Computed values

* TiMn2 Laves phase: MACE-MPA-0 (machine-learned potential) cell volume per atom 12.7 Å3/atom [lab value: volume 13.38 Å³/atom (diffraction)]
* CoFeNi (No. 156): EAM (force field) cell volume per atom 11.2 Å3/atom
* In2GaScN4 (I-4), +0.8% biaxial strain in the (100) plane: GGA-PBEsol cell volume per atom 14.1 Å3/atom
* LiC12 (No. 191): GFN1-xTB (tight binding) cell volume per atom 8.5 Å3/atom
* Si2N2O (Cmc21), -2% biaxial strain in the (001) plane: PET-OMat-S (machine-learned potential) cell volume per atom 11.7 Å3/atom [lab value: unstrained Si2N2O (Cmc21): volume 11.70 Å³/atom (diffraction)]
* LiHfAu2 (No. 225), under 2 GPa: GGA-PBEsol cell volume per atom 16.7 Å3/atom
* In5GaAlN7 (R3m): MACE-MPA-0 (machine-learned potential) cell volume per atom 14.7 Å3/atom
* In2NP (No. 156), under 1.5 GPa: PET-OMat-S (machine-learned potential) cell volume per atom 20.6 Å3/atom
* TiSnSe4 (No. 74): LDA cell volume per atom 23.8 Å3/atom
* InAlO3 (No. 160): MACE-MPA-0 (machine-learned potential) cell volume per atom 11.0 Å3/atom
* KTiOSe (No. 25): SevenNet-0 (machine-learned potential) (remark: doubtful: it relaxed to a cell whose proportions differ from the given one's by over 8%) cell volume per atom 24.4 Å3/atom
* B2NAs (P-6m2): rev-vdW-DF2 cell volume per atom 13.4 Å3/atom
* AuCu3-type ScIn3 (Pm-3m): r²SCAN cell volume per atom 22.5 Å3/atom [lab value: volume 22.18 Å³/atom (diffraction)]
* La2Mn2O3Se2 (No. 139), FM ordering: GGA-PBE cell volume per atom 18.3 Å3/atom
* ordered HgS0.75Te0.25 (No. 121), (001)-plane biaxial strain: -1.2%: Stillinger-Weber (force field) cell volume per atom 26.8 Å3/atom
* Ba2TiSnO6 (P4/mmm), -1.5% biaxial strain in the (001) plane: GGA-PBEsol cell volume per atom 13.1 Å3/atom